When monoclinic AuCoCu₂Sn₄ (P2/m, monoclinic) is calculated with PBEsol, the volume per atom is 19 A^3/atom.
When GaAlO3 (R3c) is calculated with SevenNet-l3i5 (machine-learned potential), the volume per atom is 9 A^3/atom.
We ran PBEsol on α-Ti (P6₃/mmc, hexagonal) and found that its volume per atom is 17 A^3/atom. When it is measured, the volume is 17.66 Å³/atom (diffraction).
We ran PET-OMAD-S (machine-learned potential) on tetragonal Br₂ClCsPb (P4/mmm, tetragonal) (at 0.5 gigapascals) and found that its volume per atom is 38 A^3/atom.
We ran PBE on orthorhombic IrNiSi₂ (Pmm2, orthorhombic) and found that its volume per atom is 13 A^3/atom.
When orthorhombic BaO₆SrZr₂ (Imm2, orthorhombic) ((010) plane strained biaxially by -2%) is calculated with SevenNet-l3i5+D3(BJ) (machine-learned potential), the volume per atom is 14 A^3/atom.
When ZrCo6Ge6 (P6/mmm) (+0.8% biaxial strain in the (11-20) plane) is calculated with LDA, the volume per atom is 13 A^3/atom. As measured, unstrained ZrCo6Ge6 (P6/mmm) has a volume of 13.32 Å³/atom (diffraction).
When orthorhombic As₃Fe₄Na₄P (Pmm2, orthorhombic) is calculated with PBEsol, the volume per atom is 17 A^3/atom.
When CsCl-type BrTl is calculated with TPSS, the volume per atom is 32 A^3/atom. When it is measured, the volume is 31.52 Å³/atom (diffraction).
We ran PBE on monoclinic B₄CoFe₃ (Pm, monoclinic) and found that its volume per atom is 8 A^3/atom.
When orthorhombic CdZn₁₁ (Pmm2, orthorhombic) ((100) plane strained biaxially by +0.5%) is calculated with PBE, the volume per atom is 16 A^3/atom.
When orthorhombic Ag₆Cu₆SbSn₃ (Pmm2, orthorhombic) ((001) plane strained biaxially by -1.5%) is calculated with MACE-MPA-0 (machine-learned potential), the volume per atom is 17 A^3/atom.